[DFT (PBEsol)] CsRbCaFeH₆ [P3m1]: cell volume per atom = 18.1 Å³/atom
[MACE-MPA-0 (machine-learned potential)] CrGeO₄ [P4̄2₁m]: cell volume per atom = 9.9 Å³/atom
[DFT (PBEsol)] TiSi₃NbC₅ [P3m1]: cell volume per atom = 11.6 Å³/atom
[MACE-MPA-0 (machine-learned potential)] HfCu₄Cd [F4̄3m]: cell volume per atom = 14.5 Å³/atom
[PET-OMat-S (machine-learned potential)] AgAl₃As₂Se₂ [P4̄m2]: cell volume per atom = 24.5 Å³/atom
[LAK] Mg₆GaAl [P4/mmm]: cell volume per atom = 20.3 Å³/atom
[hybrid DFT (HSE06)] Zr₃Bi₂Sn [Cmcm]: cell volume per atom = 24.6 Å³/atom
[GFN1-xTB (tight binding)] Ga₂InPAs₂ [P3m1], biaxially strained by -3% in the (0001) plane: cell volume per atom = 23.2 Å³/atom
[DFT (r2SCAN)] GdSH [P4/nmm]: cell volume per atom = 15.9 Å³/atom
[PET-OMAD-S (machine-learned potential)] CuO (cupric oxide) [P4₂/mmc]: cell volume per atom = 10.7 Å³/atom; vs experiment: CuO (C2/c): volume 9.85 Å³/atom (diffraction)
[hybrid DFT (HSE06)] Rb3CrH6 [Fm-3m]: cell volume per atom = 17.4 Å³/atom
[WC] MgCdSe₂ [P4/mmm]: cell volume per atom = 21.6 Å³/atom
[rVV10] C₁₀H₈Cl₂AuI₂N₂ [P1̄]: cell volume per atom = 13.8 Å³/atom
[SCAN+rVV10] Hf₃In₂ [R3̄m]: cell volume per atom = 21.0 Å³/atom
[DFT (r2SCAN)] Pb₃Hg₂S₅ [C2/m]: cell volume per atom = 25.0 Å³/atom
[PET-MAD-S 1.6+D3(BJ) (machine-learned potential)] Sc₂InGaN₄ [Ima2], at a pressure of 5 GPa: cell volume per atom = 13.4 Å³/atom